crystal	space group	theory	result	experiment
hexagonal FeCd	P6/mmm	r²SCAN+DMFT at 600 K with a fixed double counting, paramagnetic	paramagnet's gap by DMFT 0.0 eV; largest instantaneous local moment along one axis by DMFT 2.48 μB; paramagnet's largest lasting local moment along one axis by DMFT 2.14 μB	-
monoclinic Ba(ClO3)2·H2O	C2/c	r2SCAN	volume 14 Å³ per atom	volume = 13.44 Å³/atom (diffraction)